First-principles data

SnSi4C5 (I-4m2)
functional: DFT (r2SCAN)
atomic volume: 11.3 Å3/atom

Co2NBr (P-4m2)
functional: PET-MAD-S 1.6 (machine-learned potential)
lowest optical phonon frequency at Γ (imaginary shown as negative): 103.8 1/cm

MnHgSSe (P3m1)
functional: RPBE
highest spin magnetic moment among all atomic sites: 4.191 μ_B

MgZnO2 (Pmn2_1)
functional: DFT-PBE
lattice parameter along the a axis: 3.293 Å
length of lattice vector b: 5.554 Å
c-axis lattice parameter: 5.603 Å
density ρ: 3.943 g/cm^3
average distance from each atom to its closest neighbor: 1.969 Å
minimum distance from O to its nearest neighbors: 1.968 Å

W2MoVS8 (Pmm2), biaxially strained by -3% in the (010) plane
functional: PBE+rVV10L
DOS within ~0.4 eV of E_F: 0.251 states/eV per atom

MoCo3 (P-6m2)
functional: DFT (r2SCAN)
DOS within ~0.2 eV of E_F: 0.991 states/eV per atom
⟨v_F⟩: 3.238 10⁵ m/s
spin polarization around the Fermi energy: -46.72 %
highest spin magnetic moment among all atomic sites: 1.893 μ_B

Nb4CN2 (I4/mmm), biaxially strained by -0.75% in the (001) plane
functional: DFT-PBEsol
DOS within ~0.2 eV of E_F: 0.472 states/eV per atom

CoCu (R-3m)
functional: AM05
net magnetization: 0.78 Bohr magnetons per atom

Zr2CN (P4/mmm)
functional: DFT-PBEsol
remark: without LO-TO splitting
highest phonon wavenumber at q = 0 (without LO–TO splitting): 523 1/cm

VAsCl, sheet, on the lattice of VAsBr
functional: DFT (r2SCAN)
net magnetization: 0.33 Bohr magnetons per atom

TiCuInAl (P4mm)
functional: PET-OMat-S (machine-learned potential)
lowest optical phonon frequency at Γ (imaginary shown as negative): 96.55 1/cm

Ga2TeSe, two-dimensional crystal
functional: DFT-PBE
average distance from each atom to its closest neighbor: 2.536 Å
thickness d from the bottommost to the topmost atom: 4.900 Å
lattice parameter along the a axis: 3.983 Å
average distance from the Ga site to its 4 nearest neighbors: 2.570 Å

MnB2 (P6/mmm)
functional: DFT (r2SCAN)
remark: not the ground state; doubtful
lowest optical phonon frequency at Γ (imaginary shown as negative): 340.7 1/cm

BaPbTi2O6 (Amm2)
functional: WC
remark: doubtful
effective mass of electrons: 0.71 mₑ

Sc4InGaN6 (Pm)
functional: DFT (LDA)
remark: doubtful: it includes the strain energy of another functional's geometry
ΔE_f: -1.55 eV/atom

SiGe5N8 (Pm)
functional: hybrid DFT (HSE06)
calculated band gap: 4.13 eV

Ca2Si3C (R32)
functional: DFT-PBE
DOS within ~0.4 eV of E_F: 0.296 states/eV per atom

Mn2SnS4 (Cmmm)
functional: DFT-PBE
highest spin magnetic moment among all atomic sites: 3.984 μ_B

Ge2CO6 (C222), constrained to the Si2CO6 lattice
functional: DFT-PBEsol
remark: doubtful
hole eff. mass (directional harmonic avg.): 3.024 mₑ

ZrZnSi (P-62m)
functional: MACE-MPA-0 (machine-learned potential)
B_0: 116 GPa

Cs2FCl (P4/mbm)
functional: vdW-DF-C09
Debye characteristic temperature from elastic data: 176.3 K

SnSiO4 (Pmn2_1), ordered, space group Pm, 33% unlike pairs
functional: SevenNet-l3i5 (machine-learned potential)
ΔE relative to the Pmn21 configuration: 0.000 meV per atom

GaAl2 (P-3m1)
functional: DFT-PBE
remark: without LO-TO splitting
highest phonon wavenumber at q = 0 (without LO–TO splitting): 252 1/cm

cubic BaZrO3 (Pm-3m), at 4 GPa
functional: DFT-PBEsol
atomic volume: 14.3 Å3/atom
experiment: BaZrO3 (Pm-3m) at ambient pressure: volume = 14.73 Å³/atom (diffraction)

Cu6AuSn (P4/mmm)
functional: SevenNet-l3i5 (machine-learned potential)
elastic stiffness c44: 36.83 GPa
ν (Hill average): 0.394
longitudinal acoustic velocity (polycrystalline average): 4.060 km s⁻¹
v_t (polycrystal): 1.699 km s⁻¹
Debye characteristic temperature from elastic data: 237.9 K

ZrMoN2 (R-3m)
functional: DFT (LDA)
DOS within ~0.2 eV of E_F: 0.533 states/eV per atom
⟨v_F⟩: 4.860 10⁵ m/s

Cd3Ga2SnO8 (Cm), biaxially strained by +1.2% in the (001) plane
functional: DFT (LDA)
maximum first-shell bond length around cadmium: 2.793 Å
perpendicular strain ε_⊥ along the (001) normal: -1.523 %

KB2C6 (Amm2), +1% uniaxial strain along [010]
functional: DFT-PBE
maximum first-shell bond length around boron: 1.539 Å
mean lateral strain ε_lat: -0.147 %

Cu3Au-type PtNi3
functional: DFT-PBE
atomic volume: 12.2 Å3/atom

Ni2H (R-3m), spins antiparallel between neighbouring (0001) planes
functional: DFT-PBE
atomic volume: 7.9 Å3/atom

wurtzite MgTe (P63mc)
functional: MACE-MPA-0 (machine-learned potential)
atomic volume: 34.5 Å3/atom
experiment: volume = 32.42 Å³/atom (diffraction)

Hf2ZrS6 (P-3m1)
functional: r2SCAN+D3(BJ)
calculated band gap: 1.22 eV